Compound; Space group; System; Theory; Remark; Calculated band gap [eV]; experimental value
GaGd₄SbS₉; Aea2; -; HSEsol; -; 3.01; band gap 2.41 eV (orthorhombic)
Li₂GeO₃; Cmc2₁; -; r2SCAN+D4; -; 4.51; optical gap 6.0 eV
rhombohedral TiF₃; -; -; PBE0; -; 3.28; -
thenardite-type Cd₂SiO₄; -; -; HSE06+D3; -; 3.32; -
orthorhombic FeLaO₃; -; based on the r²SCAN + U crystal structure; G0W0 from r2SCAN; -; 2.84; -
tetragonal WCaO₄; -; geometry: r2SCAN; G0W0 from r2SCAN; -; 6.65; -
ZrSe3; P21/m; -; r2SCANh; -; 1.38; optical gap 1.25 eV (ZrSe3 type)
B1 HoN; -; geometry: r2SCAN; r2SCAN0; 4f levels left out; 1.81; HoN (Fm-3m): smallest direct gap 1.48 eV (film, optical spectroscopy)
FeV2O4; Fd-3m; -; r2SCAN0; -; 3.28; -
Cd2SnO4; Pbam; on the r2SCAN structure; CAM-B3LYP; -; 5.02; -
δ-PbCsI₃; -; structure from r2SCAN with the rVV10 vdW correction; evGW0; -; 4.14; -
alpha-Cr; -; -; RPBE; -; 0.00; band gap 0 eV (bcc, a metal, no gap)
sperrylite (PtAs₂); -; geometry: r2SCAN; HISS; -; 0.89; band gap 0.5 eV (polycrystal, thermal gap, approximate, sintered sample, resistivity vs temperature)
Zn2In2S5; R3m; -; HSE06+D3; -; 1.09; band gap 2.65 eV (IIIa, 77 K, direct, E perpendicular to c, reflection)
ferrosilite (FeSiO₃); Pbca; -; BLYP; -; 0.41; -
MgS; F-43m; on the r2SCAN structure; PBE0; -; 5.21; -
Ba3Tb2P4S16; Pbcn; -; rVV10; 4f levels left out; 2.18; -
zircon-type LuPO₄; I4₁/amd; -; B3LYP; -; 8.15; band gap 8.27 eV (approximate value)
B2 CsI; -; -; rVV10; -; 3.62; band gap 6.2 eV
TaCaO₂N; Pmc2₁; geometry: r2SCAN; G0W0 from HSE06; -; 3.16; TaCaO2N (alloy, Pnma): band gap 2.44 eV
Ba3Er2P4S16; Pbcn; -; r2SCAN0; 4f levels left out; 4.40; -
o-FeLuO₃; -; -; r2SCAN0; -; 5.21; optical gap 2.06 eV (taking the gap as direct, at an unstated temperature, from a Tauc plot of absorbance, on a powder)
calcite-type GaBO₃; -; geometry: r2SCAN; LC-ωPBE; -; 12.13; -
hexagonal perovskite Ta₄Ba₅O₁₅; -; geometry: r2SCAN; G0W0 from r2SCAN; -; 5.10; band gap 3.98 eV (powder, UV-vis diffuse reflectance)
Tl6SeI4; P4/mnc; -; optB88-vdW; -; 1.49; band gap 1.86 eV
marcasite RuP₂; -; geometry: r2SCAN; r2SCANh; -; 1.07; band gap 0.8 eV (298 K, handbook value)
CrOCl; Pmmn; cell and atomic positions from r²SCAN+U+rVV10; r2SCANh; -; 2.83; band gap 2.8 eV (bulk)
CuBa₂TeO₆; C2/m; -; PBE0; -; 4.30; -
MgFe2O4; Imma; -; HSEsol; -; 2.57; -
SnCdP₂ chalcopyrite; -; -; optB86b-vdW; -; 0.27; band gap 1.17 eV (chalcopyrite, direct, lowest interband transition A)
CuP2; P21/c; on the r2SCAN structure; PBE0; -; 2.19; band gap 1.55 eV (optical absorption edge at room temperature)
CdSiP₂ chalcopyrite; -; geometry: r2SCAN; LC-ωPBE; -; 6.30; band gap 2.2 eV